[DFT (PBEsol)] In2NAs (P3m1), (11-20) surface, 3.9 Å film: ionisation energy = 5.2 eV
[DFT (PBE)] ilmenite-type LiNbO3: V/N = 11 Å3/atom [experimental value: volume = 11.26 Å³/atom (diffraction)]
[DFT (PBEsol)] Cl2Cu2P2W, neutral vacant chlorine site in a sheet, 28 atoms/cell: net spin magnetization integrated over the cell = 1 Bohr magnetons, largest atomic spin magnetic moment = 0.261 Bohr magnetons
[DFT (PBE)] NbO6Pb2Sc (Amm2), nitrogen at the oxygen position (next to 1 Nb, 1 Pb and 1 Sc), 8.33% N doping: net spin magnetization integrated over the cell = 1 Bohr magnetons, largest atomic spin magnetic moment = 0.469 Bohr magnetons
[rev-vdW-DF2] PdPtSi (F-43m): DOS within ~0.4 eV of EF = 0.391 states/eV per atom
[PET-MAD-S 1.6 (machine-learned potential)] GePb3Se3Te (Cm): E_f = -0.5 eV per atom
[DFT (LDA)] Ga3O7P (R3m), neutral lithium in an interstitial position, 33 atoms/cell: maximum host-atom displacement = 0.159 angstrom
[r²SCAN+rVV10] WMoTe4 (Cm), sheet, 2 layers: computed electronic band gap = 1.1 eV
[PBE+D3(BJ)] As2In3P (11-20) (P3m1), thickness t = 8.5 Å: E_vac − E_CBM = 3.8 eV
[MACE-MPA-0 (machine-learned potential)] Ru3Sb (111) (Pm-3m), thickness t = 9.0 Å: γ_surf = 1.2 J m⁻²
[PBE0] monoclinic HfO2 (P21/c): computed maximum bandgap in the neighbourhood of the Fermi energy = 6.437 eV, computed occupied-unoccupied gap = 6.437 eV [experimental value: band gap = 5.9 eV]
[PBE+D4] CuAlTe2 (I-42d), (110) surface, 6.4 Å film (remark: doubtful: it includes the strain energy of another functional's geometry): γ_surf = 0.5 J m⁻²
[DFT (r2SCAN)] Cu3MgS2Se2 (P3m1), gallium at the magnesium position, substitution level 1/4: substitutional energy = 0.5 eV
[vdW-DF-cx] SSeW (Cm), freestanding sheet, layer count 1 (remark: doubtful): ionisation energy = 5.9 eV
[AM05] RhTe2 (Pa-3): DOS within ~0.4 eV of EF = 0.636 states/eV per atom
[DFT (PBEsol)] O4S2Si2Sn (P1): conduction-band effective mass = 0.51 m₀